HSE06 hybrid DFT gives Zr2Ir2SnAl (P-6m2, #187) a computed band gap of 0.00 eV.
PET-OMat-S (machine-learned potential) predicts that Zr2HgAl (I4/mmm, #139) has a bulk modulus of 99 GPa.
SevenNet-l3i5 (machine-learned potential) gives Y2MnCu4As3 (P-4m2, #115) a volume of 17.1 Å³/atom.
GW (G0W0 from PBE) predicts that ordered GeS0.5Se0.5 (Pmn2_1, #31) (biaxial ε_∥ = +1.6%, (010) plane) has a computed smallest direct gap of 1.702 eV. In experiments on unstrained GeS0.5Se0.5 (alloy, Pnma), the smallest direct gap is 1.38 eV (polarised absorption and photoreflectance).
HSE06 hybrid DFT predicts that Cd2ZnO2Cl2 (C2/m, #12) has a density of 5.221 g/cm³, a mean distance to the nearest neighbour of 2.215 Å, a lattice constant a of 12.21 Å, a lattice constant b of 3.688 Å, a lattice constant c of 6.395 Å and a β of the conventional cell of 119.7 °.
DFT (PBEsol) gives TlGeSbBr6 (P312, #149) a computed band gap of 1.77 eV.
r²SCAN+D3(BJ) predicts that Sr2MgI6 (C2/m, #12) has an energy of formation of -1.93 eV/atom.
MS-B86bl predicts that CsTlZn2P2 (P-3m1, #164) has a volume of 26.4 Å³/atom.
r2SCAN meta-GGA predicts that Al4InGaP4As2 (Cm, #8) ([001] axis strained uniaxially by +3%) has a volume of 22.4 Å³/atom.
DFT (PBEsol) predicts that SbAl4PAs4 (Imm2, #44) (P = 4 GPa) has a computed band gap of 0.00 eV.
DFT (PBEsol) predicts that Rb3LiAg2Bi2 (Pm) (remark: without LO-TO splitting) has a top optical phonon of 205 cm-1.
OFR2 gives BaTiP2 (R-3m, #166) (using the BaHfP2 cell parameters) a density of states within about 0.2 eV of the Fermi level of 0.238 states/eV per atom and a mean Fermi velocity of 4.478 10⁵ m/s.